Calculated properties

crystal & space group & system & theory & remark & result & expt. \\
\hline
TlPO$_{3}$ & P$\bar{4}$2$_{1}$c, #114 & (001) face & r²SCAN & - & surface energy 0.08 J/m2 & - \\
Hf$_{2}$BBi & P6$_{3}$/mmc, #194 & - & Meep, on r²SCAN & - & contrast of the mask's dense lines 94.6 %; mask's difference in best focus between two pitches 8.1 nm & - \\
ScNbB$_{4}$ & Immm, #71 & - & r²SCAN & - & phonon-limited resistivity at 300 K along the best direction in r2SCAN 7.61 μΩ cm; ratio of the highest to the lowest resistivity by direction in r2SCAN 1.10; phonon-limited resistivity at 77 K by Ziman's formula in r2SCAN 0.41 μΩ cm; rise of the phonon-limited resistivity with temperature at 300 K in r2SCAN 0.511 % per K; Drude lifetime of the electrons at 300 K in r2SCAN 34.1 fs; plasma energy in r2SCAN 4.24 eV & - \\
Heusler Ru2TiAl & Fm-3m & - & r²SCAN & - & bulk modulus 227 GPa & - \\
Hg3ZnS4 & I-42m & temperature: 600, bands: hse06, carriers: holes, doping: 19 & phonons at Γ and the response to a field (r²SCAN+rVV10) & - & static permittivity, as AMSET was given it 19.0; polar phonon's effective energy 21 meV & - \\
AgMg$_{2}$AlS$_{4}$ & I$\bar{4}$2m, #121 & (101) face & r²SCAN & may be polar & surface energy 0.89 J/m2 & - \\
BiSnSbO$_{6}$ & P312, #149 & - & HSE06 & - & calculated least direct gap 3.88 eV; calculated band gap with spin-orbit coupling 3.02 eV & BiSnSbO6 (cubic pyrochlore, Fd-3m): band gap 2.83 eV (powder, UV-vis diffuse reflectance) \\
Ta$_{3}$Co$_{20}$B$_{6}$ & Fm$\bar{3}$m, #225 & - & r²SCAN & - & shear modulus 126 GPa; Young's modulus 327 GPa & - \\
MnTiGeO5 & Pnma, #62 & - & r²SCAN+U & - & density 4.28 g/cm³; energy above competing phases 17 meV/atom & - \\
YMgAl & P6$_{3}$/mmc, #194 & - & PBEsol & - & bulk modulus 60 GPa & - \\
ScGaAl2O6 & Pna21 & - & r²SCAN & - & formation energy -3.11 eV/atom & - \\
Zn$_{3}$AlPS$_{3}$ & R3m, #160 & - & r²SCAN & - & net magnetic moment 0.00 μB/atom & - \\
famatinite InGa$_{3}$As$_{4}$ & - & (102) face & r²SCAN & - & ionization energy 5.15 eV & - \\
Rb$_{2}$PtAs$_{2}$ & Cmcm, #63 & - & r²SCAN+rVV10 & - & static dielectric constant 11.4 & - \\
Be$_{3}$TiO$_{5}$ & P2$_{1}$, #4 & - & r²SCAN & - & volume 8.1 Å³/atom & - \\
InN & Pa$\bar{3}$, #205 & - & r²SCAN & - & net magnetic moment 0.00 μB/atom & - \\